Calculated properties

Within r2SCAN meta-GGA, CoCu2Ga2(105) surface (I4/mmm, tetragonal) is found to have a specific surface energy of 1.36 J m-2.
Cu2Li2LuTe4 (C2/m, monoclinic) was studied in Meep, on r²SCAN+D4, where its wire-grid polarisation extinction ratio for 248 nm light equals 42.3 dB and its optical transmission through the wire-grid polarizer (WGP) at 248 nm equals 42 %.
MnO8Pt3 (P2/m, monoclinic) was studied in Boltzmann equation in r²SCAN, where its off-diagonal share of the lattice thermal conductivity at room temperature from r2SCAN Boltzmann transport equals 0.46 % and its r2SCAN Boltzmann-equation mean phonon linewidth relative to frequency at room temperature equals 0.54 %.
AlMnSi (I4mm, tetragonal) (temperature: 300, grain: 20, mass of: Al, mass: 10.8) was studied in Boltzmann equation in r²SCAN, with Al's mass set to 10.8, where its Tr(κph)/3 at room temperature from the phonon Boltzmann equation at the r2SCAN level, with one atomic species assigned a different mass equals 40.41 W/mK, its largest principal value of the r2SCAN BTE lattice thermal conductivity tensor at room temperature with the mass of one element artificially altered equals 43.22 W/mK, its smallest principal component of the lattice thermal conductivity tensor at room temperature from the Boltzmann transport equation with r²SCAN and a modified mass for one element equals 34.79 W/mK, its ratio of κph along the most conductive direction to that along the least conductive at room temperature with one element assigned a different mass (Boltzmann transport, r²SCAN meta-GGA) equals 1.24, its orientationally averaged lattice thermal conductivity κl at room temperature with monoisotopic elements and mass substitution on one species (Peierls–Boltzmann equation, r2SCAN) equals 41.03 W/mK and its mean fractional linewidth ⟨Γ/ω⟩ at room temperature from the phonon BTE (r2SCAN, one element assigned a different mass) equals 0.50 %.
Li2PbSiTe4 (I-42m) was studied in Meep, on r²SCAN+rVV10 with the gap of HSE06, where its wire-grid polarisation extinction ratio for 248 nm light equals 32.9 dB and its optical transmission through the wire-grid polarizer (WGP) at 248 nm equals 44 %.
P3Pt (Im-3, cubic) was studied in r2SCAN meta-GGA, where its V/N equals 16.9 Å3/atom.
rock-salt MgS (Fm-3m) was studied in HSE06 hybrid DFT, where its V/N equals 17.5 Å3/atom. In the lab, it shows a volume of 17.61 Å³/atom (diffraction).
Within r2SCAN meta-GGA, zircon-type lutetium orthovanadate (I4_1/amd, tetragonal) (temperature: 300) is found to have a lattice thermal conductivity along the most conductive direction at room temperature (BTE, r2SCAN) of 7.53 W/mK, an average lattice thermal conductivity κL at room temperature without isotope scattering (Boltzmann transport equation, r2SCAN) of 6.84 W/mK, a four-phonon scattering fraction for heat-carrying modes at room temperature from the Boltzmann transport equation with r2SCAN of 6.5 %, a MFP below which phonons contribute 50% of κ_lat at room temperature (r²SCAN, BTE) of 27.5 nm, a κph,a (300 K, r2SCAN BTE) of 6.48 W/mK and a lattice contribution to the thermal conductivity along b at room temperature (Boltzmann transport, r2SCAN meta-GGA) of 6.48 W/mK. In experiments on it, the thermal conductivity is 7.96 W/(m K) (zircon type, along a).
silver metasilicate (P2_1/c, monoclinic) was studied in r2SCAN meta-GGA, where its V/N equals 13.4 Å3/atom. Experimentally, Ag2SiO3 (P212121) has a volume of 13.35 Å³/atom (diffraction).
Within r2SCAN meta-GGA, O7Ru2Tl2 (Fd-3m, cubic) (remark: the magnetic order is undecided) is found to have a magnetization M of 0.00 μB per atom.
Within r2SCAN meta-GGA, BiNb7(211) surface (Im-3m, cubic) is found to have a work function of 4.02 eV.
ordered YSe0.75S0.25 (P4/mmm, tetragonal) was studied in r²SCAN+rVV10, where its heat of formation equals -2.09 eV per atom.
Al2O13Si2Ti2Zr (P312, trigonal) was studied in r2SCAN meta-GGA, where its computed band-gap energy equals 3.71 eV.
Within r2SCAN meta-GGA, ScInTeSe (R3m) is found to have a shear modulus of 24 GPa and a modulus of elasticity in tension of 59 GPa.
LuAP (P6_3/mmc, hexagonal) was studied in r2SCAN meta-GGA, where its heat of formation equals -3.53 eV per atom.
Within r²SCAN+rVV10, BaBi3 (Pm-3m, cubic) is found to have a bulk modulus B of 45 GPa.
BSi3Zr5 (P6_3/mcm, hexagonal) (spin-orbit: if heavy) was studied in r2SCAN meta-GGA, where its ρph(300 K) along the best-conducting direction (r2SCAN, SOC-corrected where applicable) equals 59.43 μΩ-cm, its r2SCAN electrical resistivity anisotropy ratio (max/min, including any SOC correction) equals 3.15, its electrical resistivity due to phonon scattering at 77 K in the Ziman approximation, using r2SCAN with any correction for spin-orbit interaction equals 16.62 μΩ-cm, its d ln ρe-ph/dT at room temperature (r2SCAN, SOC-corrected where applicable) equals 0.374 % per K, its Drude relaxation time at room temperature (r2SCAN, with any spin-orbit correction) equals 6.2 fs and its Drude plasma energy at the r2SCAN level, with any correction for the spin-orbit interaction equals 2.70 eV.
As4Ga4SZn (Imm2, orthorhombic) was studied in r2SCAN meta-GGA, where its bulk modulus B equals 72 GPa.
indium monosulfide (P6_3mc, hexagonal) was studied in r²SCAN+rVV10, where its magnetization M equals 0.00 μB per atom.
Within r²SCAN+rVV10, BiInSn(11-20) surface (P6_3/mmc, hexagonal) is found to have a specific surface energy of 0.45 J m-2.
Within r2SCAN meta-GGA, N12W4Zr3 (P4/nbm, tetragonal) is found to have a crystallographic density Dx of 7.68 g/cc, a signed distance to the hull of all other phases (positive above) of 116 meV/atom and a cohesive energy per atom of 6.45 eV per atom.
B5Ir3La3Rh6Si (P-62m, hexagonal) was studied in r2SCAN meta-GGA, where its crystallographic density Dx equals 10.91 g/cc, its signed distance to the hull of all other phases (positive above) equals 99 meV/atom, its cohesive energy per atom equals 6.36 eV per atom and its DOS(EF) equals 0.36 per eV per atom.
Within HSE06 hybrid DFT, O6RuTiY (P2/c, monoclinic) is found to have a largest local moment of 1.57 Bohr magnetons, a saturation magnetisation μ_0M_s of 0.00 T and a magnetic energy difference ΔE = E_other − EFM (lowest-energy other order) of -20 meV per magnetic atom.
iron(III) iodate (P6_3, hexagonal) was studied in r²SCAN+U, where its magnetization M equals 0.00 μB per atom.
zinc germanium arsenide (Pmc2_1, orthorhombic) was studied in HSE06 hybrid DFT, where its computed band-gap energy equals 0.44 eV. In the lab, ZnGeAs2 (chalcopyrite, I-42d) shows a band gap of 1.16 eV.
Ga3OCl5 (P21/c) was studied in r²SCAN+rVV10, where its V/N equals 26.0 Å3/atom.
Nb2O3W (P4/mmm, tetragonal) was studied in r2SCAN meta-GGA, where its V/N equals 12.2 Å3/atom.
hafnium pyrophosphate (P2_1/c, monoclinic) was studied in r2SCAN meta-GGA, where its V/N equals 14.3 Å3/atom.
HfNbBi2 (Pmma) (no spin) was studied in r²SCAN+D4, where its heat of formation equals -0.15 eV per atom.
Bi2Mg5Sb8 (I4_122, tetragonal) (temperature: 300) was studied in r²SCAN+rVV10, where its lattice thermal conductivity along the most conductive direction at room temperature (BTE, r2SCAN) equals 1.80 W/mK, its average lattice thermal conductivity κL at room temperature without isotope scattering (Boltzmann transport equation, r2SCAN) equals 1.65 W/mK, its four-phonon scattering fraction for heat-carrying modes at room temperature from the Boltzmann transport equation with r2SCAN equals 9.5 %, its MFP below which phonons contribute 50% of κ_lat at room temperature (r²SCAN, BTE) equals 58.8 nm, its κph,a (300 K, r2SCAN BTE) equals 1.55 W/mK and its lattice contribution to the thermal conductivity along b at room temperature (Boltzmann transport, r2SCAN meta-GGA) equals 1.55 W/mK.
cesium tungstate (C2/m, monoclinic) was studied in r2SCAN meta-GGA, where its crystallographic density Dx equals 5.21 g/cc, its signed distance to the hull of all other phases (positive above) equals -138 meV/atom and its cohesive energy per atom equals 5.33 eV per atom.
Bi4Ge2Pb5Te13 (P-1, triclinic) was studied in r²SCAN+rVV10, where its V/N equals 34.2 Å3/atom.